Calculated properties

| formula | space group | case | theory | cell volume per atom [Å^3/atom] | experiment |
|---|---|---|---|---|---|
| Sc3Cu2 | I4/mmm | at 4 GPa | r2SCAN+SOC | 18.1 | - |
| K3La3S3Te2Se | Cm | - | DFT (PBEsol) | 31.7 | - |
| Sc2Te | I4/mmm | under biaxial strain of -3% in the (001) plane | BEEF-vdW | 22.1 | - |
| TaRh2 | Cmmm | +0.8% biaxial strain in the (001) plane | PET-OMAD-S (machine-learned potential) | 14.8 | - |
| TaNbW2Mo8 | P-1 | under biaxial strain of -1.2% in the (100) plane | MACE-MPA-0 (machine-learned potential) | 15.9 | - |
| BaPtIn3 | I4mm | - | BLYP | 30.0 | - |
| Ga3GeSe2 | Immm | - | r2SCAN-L | 20.2 | - |
| NaLiZnSeS | Cm | - | DFT (PBEsol) | 19.2 | - |
| CaAuC2 | Amm2 | - | hybrid DFT (HSE06) | 15.3 | - |
| Ti2HfN3 | Immm | - | DFT (r2SCAN) | 10.3 | - |
| Cd5ZnSSe5 | R3 | under biaxial strain of +0.5% in the (0001) plane | DFT (r2SCAN) | 27.3 | - |
| HfO2 | P42/nmc | +2.4% biaxial strain in the (100) plane | DFT (PBEsol) | 11.3 | unstrained HfO2 (P21/c): volume = 11.53 Å³/atom (diffraction) |
| KBrF | I4/mmm | - | SevenNet-0 (machine-learned potential) | 25.7 | - |
| Pb4CdSTe4 | R-3m | under biaxial strain of +1.6% in the (0001) plane | DFT-LDA | 30.4 | - |
| ordered Si0.5Ge0.375Sn0.125 | Cm | - | GFN1-xTB (tight binding) | 24.4 | - |
| Cu2Ge | Fm-3m | - | DFT-LDA | 14.2 | - |
| SnGe3O4 | P1 | +0.75% biaxial strain in the (001) plane | rVV10 | 17.7 | - |
| CsGaSe2 | C2/c | pressurized to 0.5 GPa | DFT-LDA | 30.1 | - |
| Ta2NbAsP2 | Amm2 | - | DFT (r2SCAN) | 16.4 | - |
| K2Ag2ThS4 | C2/m | - | DFT (PBEsol) | 24.3 | - |
| SnCdTe2 | P3m1 | under biaxial strain of -1.5% in the (0001) plane | DFT-LDA | 33.4 | - |
| TaAu | P4/nmm | superlattice with a 2 + 2 repeat | DFT-LDA | 16.8 | - |
| In3TiRh4 | P4/mmm | - | hybrid DFT (HSE06) | 15.9 | - |
| HfWZr2C4 | Pmmm | - | r2SCAN+SOC | 12.1 | - |
| In2GaAl2N5 | I-4m2 | - | PET-OMAD-S (machine-learned potential) | 12.5 | - |
| CdTi4SnC2 | P-6m2 | - | DFT (PBEsol) | 14.5 | - |
| SrLaNaSSe2 | Cmcm | - | DFT (r2SCAN) | 27.6 | - |
| CdHgZn2S4 | R3m | - | Stillinger-Weber (force field) | 22.2 | - |
| Al2Sn2Se3S | Fmm2 | ε_[010] = -1.5%, uniaxial | DFT (PBEsol) | 24.7 | - |
| AuInS2 | P-4m2 | - | PET-OMAD-S (machine-learned potential) | 23.7 | - |
| vanadium diphosphide (VP2) | C2/m | ε_[001] = -1.6%, uniaxial | PET-MAD-S 1.6 (machine-learned potential) | 13.5 | - |
| B5N4P | I-4 | ε_[001] = +0.8%, uniaxial | PET-OMat-S (machine-learned potential) | 7.1 | - |